Crystal  Symmetry  System  Functional  Remark  Result  experimental value
InAlSe2  P-1  (100) surface, 14.8 Å film  WC  doubtful: it includes the strain energy of another functional's geometry  surface energy 0.56 J/m2  -
vanadium  -  (111) thin film, thickness ≈ 8 Å, W substituted for the outermost V  HSE  -  work function 4.09 eV  -
Sc2TiO5  Cmcm  (010) surface, 10.2 Å film  SOGGA  -  surface energy 1.13 J/m2  -
CdPt2Ga  Fmmm  -  r²SCAN  -  volume 15.9 Å³/atom  -
Ga6P4AsSb  P3m1  Ge incorporated on the P sublattice (Ge_P) (site 4 of 4), 1 out of 16  r²SCAN  doubtful  net spin moment of the cell 0.163 μB; largest spin moment on one atom 0.015 μB  -
K8BC7  P1  middle one of the dopant pairs  r²SCAN+rVV10  -  net spin moment of the cell 2 μB; largest spin moment on one atom 0.170 μB  -
Pd2Al(001)  Pnma  7.8 Å slab  GGA-PBEsol  -  work function 4.57 eV  -
VMo4Ir5  P4/mmm  -  PET-OMAD-S (machine-learned potential)  -  lowest optical phonon at the zone centre (negative if imaginary) 54.00 cm⁻¹  -
Ti3AgTe6  R-3  -  GGA-PBEsol  -  density of states within about 0.2 eV of the Fermi level 0.620 states/eV per atom; shear modulus (Hill average) 24.06 GPa; Young's modulus (Hill average) 60.87 GPa; elastic constant C11 90.28 GPa; elastic constant C12 33.12 GPa; elastic constant C13 27.93 GPa  -
Fe3CoNi(110)  P4mm  6.9 Å slab  r²SCAN  doubtful: it includes the strain energy of another functional's geometry  surface energy 2.36 J/m2  -
La3Ag3Zn8  C2/m  Hf incorporated on the La sublattice (Hf_La) (site 1 of 2), 1 out of 6  r²SCAN  -  density of states within about 0.4 eV of the Fermi level 0.565 states/eV per atom  -
B6P5Sb  Cm  S incorporated on the P sublattice (S_P) (site 4 of 5), 1 out of 10  GFN1-xTB (tight binding)  -  calculated widest gap near the Fermi level 0.527 eV; calculated gap between filled and empty levels 0.000 eV  -
Zr3Co2Cu3(10-10)  P-62m  5.7 Å slab  DFT-LDA  doubtful: it includes the strain energy of another functional's geometry  surface energy 2.50 J/m2  -
BaSr  Fd-3m  -  MACE-MPA-0 (machine-learned potential)  -  energy of formation 0.01 eV/atom  -
chalcopyrite copper indium telluride  -  Hf incorporated on the In sublattice (Hf_In), 1 out of 8  GGA-PBEsol  -  substitution energy 0.56 eV  -
La3Au8Al3  P-1  neutral La vacancy (8-fold site), 28-atom cell  HSE  -  density of states within about 0.4 eV of the Fermi level 0.411 states/eV per atom  -
LuVO3  Pnma  -  HSE  -  lattice constant a 5.618 Å; lattice constant b 7.486 Å; lattice constant c 5.200 Å; density 8.319 g/cm³; mean distance to the nearest neighbour 2.016 Å; shortest distance between two atoms 1.966 Å  a = 5.561 Å (quoted experimental value, on the paper's own axes)
silver tricyanomethanide  Ima2  Pt incorporated on the Ag sublattice (Pt_Ag), 1 out of 6  r²SCAN+D3(BJ)-ATM  -  substitution energy 1.16 eV  -
GeSi10C  P3m1  Ga substituting for Si (site 2 of 10), 1 in 40  DFT-LDA  doubtful  net spin moment of the cell 0.003 μB; largest spin moment on one atom 0.000 μB  -
MnCrAl2B2  C2/m  -  GGA-PBEsol  -  energy of formation -0.40 eV/atom  -
Ba6PN2  C2/m  -  SevenNet-l3i5 (machine-learned potential)  -  volume 41.2 Å³/atom  -
PuRuB4  Cmmm  Hf incorporated on the Pu sublattice (Hf_Pu), 1 out of 4  HISS  not the ground state  density of states within about 0.4 eV of the Fermi level 0.126 states/eV per atom; spin polarisation near the Fermi level -8.09 %; net spin moment of the cell 14.78 μB; largest spin moment on one atom 4.424 μB  -
Ga4NP2As  Pmm2  neutral As vacancy (V_As), simulation box of 32 atoms  r²SCAN+SOC  -  calculated gap between filled and empty levels 0.000 eV  -
Zr3VIn2C2(11-20)  P3m1  8.1 Å slab  r²SCAN+D3(BJ)-ATM  doubtful: it includes the strain energy of another functional's geometry  surface energy 2.15 J/m2  -